Computed values

At the DFT (LDA) level, Zn₄TeSe₃ (P-43m, No. 215) (at 8 GPa) shows a computed Eg of 1.0 eV. At the r2SCAN+rVV10 level, ZrMoN₂ (P-6m2, No. 187) (-1% biaxial strain in the (10-10) plane) shows a computed Eg of 0.0 eV. At the PBE0@PBE level, wurtzite boron phosphide shows a computed Eg of 2.3 eV. In the lab, BP (F-43m) shows a band gap of 2.0 eV (300 K). At the DFT-PBEsol level, MgLa₆Al (P4/mmm, No. 123) (+3% uniaxial strain along [001], other dimensions held) shows a computed Eg of 0.0 eV. At the PBE0 level, Rb₂NiTe₂ (Immm, No. 71) (-1% uniaxial strain along [010]) shows a computed Eg of 1.9 eV. According to rev-vdW-DF2, Ti5Pt3Si8 (Pm) has a computed Eg of 0.0 eV. According to DFT-PBEsol, ScIn₃N₄ (P3m1, No. 156) has a computed Eg of 0.6 eV. According to TPSS, MoWTe4 (P-6m2) has a computed Eg of 0.7 eV. According to hybrid DFT (HSE06), ZrSnS₄ (P2/m, No. 10) (remark: doubtful: the step to a band edge, which was taken from another method's bands, may not hold here) has a computed Eg of 0.6 eV. At the BLYP+D3(BJ) level, CuAg₇O₄ (R-3m, No. 166) (+2% biaxial strain in the (10-10) plane) (remark: doubtful: the gap is so narrow that the bands may be crossed or inverted) shows a computed Eg of 0.1 eV. At the LDA (VWN) level, lithium tetrabromoaluminate (Cmmm, No. 65) shows a computed Eg of 2.2 eV. According to LAK, MoSSe (P-3m1, No. 164) has a computed Eg of 0.2 eV. When MoSSe (P3m1) is measured, the optical gap is 1.78 eV (film, 1 layer, 0 K, photoluminescence of the neutral exciton). According to TPSS, scandium aluminate (R3, No. 146) (-1.5% biaxial strain in the (0001) plane, other dimensions held) has a computed Eg of 4.7 eV. According to MS2, WGa₃ (I4/mmm, No. 139) has a computed Eg of 0.0 eV. According to GW (G0W0 from PBE), BaAlGeH (P3m1, No. 156) has a computed Eg of 1.0 eV. According to SCAN, K₂Al₂SSe₃ (P3m1, No. 156) (on the lattice of Tl2Al2SSe3) has a computed Eg of 0.3 eV. According to GW (G0W0 from PBEsol), Li₂TaNbO₆ (R3, No. 146) has a computed Eg of 5.1 eV. According to PBE+D4, Zn₃S₂Se (C222, No. 21) (+1.2% uniaxial strain along [010]) has a computed Eg of 1.0 eV. According to r2SCAN+rVV10, mercury telluride (P6₃/mmc, No. 194) has a computed Eg of 0.0 eV. Measurements on HgTe (F-43m) find a band gap of 0.0 eV (300 K). According to DFT (LDA), GaAlO₃ (R3c, No. 161) has a computed Eg of 3.9 eV. When GaAlO3 (alloy, R-3c) is measured, the band gap is 6.45 eV (film, XPS energy-loss onset). According to DFT-PBEsol, B₄As₃Sb (Cm, No. 8) (-3% biaxial strain in the (001) plane, other dimensions held) has a computed Eg of 0.5 eV. According to LAK, HfZr2CN2 (C2) has a computed Eg of 0.0 eV. At the DFT (r2SCAN) level, Mg2CdPb (F-43m) shows a computed Eg of 0.0 eV. According to hybrid DFT (HSE06), GeF2 (Pnma) has a computed Eg of 5.3 eV.